- Pb2ZrTiO6 [Pmm2, #25]: PBE a 4.034 Å, lattice parameter b 7.987 Å, c-axis length 4.452 Å, density ρ 7.519 g cm⁻³, mean NN distance 2.044 Å, minimum distance from Pb to any other atom 2.488 Å
- AlB5N3P3 [Amm2, #38], at 1.5 GPa: PBE+D3(BJ) longest P–neighbour distance in the first coordination sphere 1.898 Å, volume change -3.382 %
- HgI [F-43m, #216]: r2SCAN+D3(BJ) theoretical band-gap energy 0.00 eV; vs experiment: HgI (I4/mmm): band gap = 2.37 eV (at 300 K, by optical absorption, on a single crystal)
- In3As2Sb [P1, #1], +0.75% biaxial strain in the (010) plane: r2SCAN V/N 31.0 Å³ per atom
- SnGe [I-4m2]: r2SCAN average DOS within approximately ±0.2 eV of the Fermi level 0.395 states/eV per atom, mean carrier speed at the Fermi energy 13.12 10⁵ m/s
- Cu2TeSe [P3m1, #156]: r2SCAN (remark: doubtful: it includes the strain energy of another functional's geometry) formation energy -0.08 eV per atom
- CoMo [R-3m, #166]: SCAN (remark: not the ground state) magnetic moment per atom 0.76 Bohr magnetons per atom
- Ge2Si3 [R3m, #160], -1.2% biaxial strain in the (0001) plane: PBEsol theoretical smallest valence-to-conduction band gap at the same k-point 0.882 eV
- NaScAl4 [Pm]: PBEsol V/N 19.1 Å³ per atom
- hexagonal LiZnSb [P63mc]: PW91 theoretical smallest valence-to-conduction band gap at the same k-point 0.426 eV
- SnSiO4 [R-3m, #166]: SevenNet-0+D3(BJ) (machine-learned potential) lowest zone-centre optic mode frequency (negative when imaginary) -255.2 cm^-1
- W3Nb3PtAg [Pmmm]: LDA V/N 16.1 Å³ per atom
- Hf3Nb3Al2C4 [P3m1]: r2SCAN a 3.216 Å, c-axis length 19.14 Å, density ρ 8.878 g cm⁻³, mean NN distance 2.332 Å, minimum distance from Al to its nearest neighbors 2.867 Å, longest Al–neighbour distance in the first coordination sphere 3.216 Å
- Li4Pt2AgAl [R-3m, #166]: MACE-MPA-0 (machine-learned potential) (remark: without LO-TO splitting) top zone-centre optical mode 458 cm^-1
- NbW3 [P4/mmm, #123]: LDA V/N 15.8 Å³ per atom
- Sc2InAl2N5 [Immm, #71], -3% uniaxial strain along [100]: r2SCAN a 3.001 Å, lattice parameter b 4.493 Å, c-axis length 15.41 Å, density ρ 5.254 g cm⁻³, mean NN distance 2.092 Å, minimum distance from Sc to its nearest neighbors 2.103 Å
- LaLuO3 [P3m1]: PBE (remark: doubtful) mean NN distance 2.263 Å
- MgZnAl4Se8 [F-43m]: PBEsol static dielectric constant κ 12.5
- Li3LaBi2 [P-3m1, #164], -2% biaxial strain in the (0001) plane: PBEsol (remark: without LO-TO splitting) top zone-centre optical mode 383 cm^-1
- PtAg [P63/mmc, #194]: PBE mean carrier speed at the Fermi energy 8.590 10⁵ m/s
- antifluorite Mg2Sn: MS2 (remark: doubtful) average DOS within approximately ±0.2 eV of the Fermi level 0.076 states/eV per atom
- Cs2Ni3P2I2 [Fmm2, #42], at 0.5 GPa: PBEsol V/N 27.4 Å³ per atom
- CoAgAl2 [P3m1, #156]: EAM (force field) (remark: doubtful: it relaxed to a cell whose proportions differ from the given one's by over 8%) lowest zone-centre optic mode frequency (negative when imaginary) 23.92 cm^-1
- La2TiMnO6 [Fm-3m]: PBEsol magnetic moment per atom 0.10 Bohr magnetons per atom
- SiGe [R3m, #160], +1% biaxial strain in the (11-20) plane, other dimensions held: GFN1-xTB (tight binding) theoretical band-gap energy 0.28 eV; vs experiment: Si0.5Ge0.5 (alloy, amorphous): optical gap = 1.45 eV (film, hydrogenated a-Si,Ge:H, about 50 at.% Ge, glow discharge, Tauc plot)
- CrVO3F2 [Cmcm, #63]: r2SCAN magnetic moment per atom 0.43 Bohr magnetons per atom
- matlockite-type BaFBr [P4/nmm], -1.2% uniaxial strain along [110]: HSE06 theoretical smallest valence-to-conduction band gap at the same k-point 5.992 eV; vs experiment: unstrained BaFBr (P4/nmm): band gap = 8.3 eV (excitation spectrum threshold)
- Cd3STe2 [Cm, #8], +1.2% biaxial strain in the (001) plane: HSE06@PBE theoretical band-gap energy 0.90 eV
- defect chalcopyrite ZnGa2Se4 [I-4, #82], +2% biaxial strain in the (001) plane, other dimensions held: HSE06@PBE theoretical band-gap energy 2.33 eV; vs experiment: unstrained ZnGa2Se4 (defect chalcopyrite, I-4): band gap = 2.2 eV (298 K, approximate)
- Pb2In2O5 [Ima2, #46]: RPBE (remark: doubtful: it includes the strain energy of another functional's geometry) formation energy -1.09 eV per atom
- Li2TaVO6 [R-3], on the lattice of Li2TaAsO6: MACE-MPA-0+D3(BJ) (machine-learned potential) C44 114.5 GPa
- B19 WIr [Pmma]: PBEsol formation energy -0.32 eV per atom